Computed values

GGA-PBEsol run on Mg6 Se1 Te5 (space group No. 65), +2.4% biaxial strain in the (001) plane finished: atomic volume = 26 Å³ per atom
LDA+U run on Mg1 O2 Sn1 (space group No. 99) finished: electron effective mass = 0.50 m₀
GGA-PBE run on C2 In2 Ti3 Zr3 (space group No. 99) finished: calculated bandgap = 0.0 eV
LDA run on Pt3 Se5 Te1 (space group No. 157), +3% uniaxial strain along [11-20] finished: density of states N(E) averaged over approximately EF ± 0.2 eV = 0.297 states/eV per atom
GGA-PBE run on La2 Lu1 O6 Y1 (space group No. 6), -3.6% uniaxial strain along [010], other dimensions held finished: nearest-neighbor distance averaged over all atoms = 2.277 Å, shortest Y–neighbor distance in the first coordination shell = 2.221 Å, d_max from Y to its first coordination shell = 2.663 Å
GGA-PBEsol run on C1 Hf3 N5 Ti3 (space group No. 10) finished: atomic volume = 11 Å³ per atom
revPBE+D3(BJ) run on Cd1 O2 Sn1 (space group No. 99), on the lattice of SnZnO2 finished: calculated minimum direct band gap = 1.039 eV
LDA run on As2 Cu1 Ni1 Sr1 (space group No. 119) finished: calculated bandgap = 0.0 eV
GGA-PBEsol run on cadmium thioaluminate (space group No. 82), at 4 GPa finished: calculated minimum direct band gap = 3.031 eV [expt.: CdAl2S4 (I-4) at ambient pressure: band gap = 3.82 eV (single crystal, 295 K, transmittance and reflectance)]
SevenNet-l3i5 (machine-learned potential) run on Al4 Ga1 In1 P6 (space group No. 21), +1.5% uniaxial strain along [010] finished: energy relative to the unstrained structure = 1.069 meV atom⁻¹, uniaxial stress (tension positive) = 1.068 GPa
GGA-PBE run on α-HFeO₂, spins ferromagnetic finished: lattice parameter a = 9.935 Å, cell parameter along the b axis = 3.007 Å, unit-cell edge length c = 4.642 Å, theoretical density = 4.255 g cm⁻³, nearest-neighbor distance averaged over all atoms = 1.409 Å [expt.: HFeO2 (Pnma): a = 9.951, b = 3.018, c = 4.598 Å (273 K, diffraction, on the paper's own axes); HFeO2 (goethite (α), Pnma): density = 4.3 g/cm³]
GFN1-xTB (tight binding) run on ordered Ge₀.₁₂₅Si₀.₈₇₅ (space group No. 115), -2% biaxial strain in the (001) plane (remark: without LO-TO splitting) finished: highest-frequency Γ mode without LO–TO splitting = 454 cm-1
PET-MAD-S 1.6 (machine-learned potential) run on Nb1 Si4 Ti2 Zr1 (space group No. 47) finished: lowest zone-center optical phonon frequency (negative if imaginary) = -112.8 cm-1
GGA-PBE run on Au1 Ni2 Pt1 Si2 (space group No. 156) finished: density of states N(E) averaged over approximately EF ± 0.2 eV = 0.374 states/eV per atom
GGA-PBEsol run on Ga2 N1 P1 (space group No. 6), +2% biaxial strain in the (100) plane finished: d_max from N to its first coordination shell = 2.139 Å, perpendicular strain ε⊥ along the (100) normal = -1.248 %
PET-OMat-S (machine-learned potential) run on Cr1 Na1 S4 W1 (space group No. 10) finished: heat of formation = -0.7 eV atom⁻¹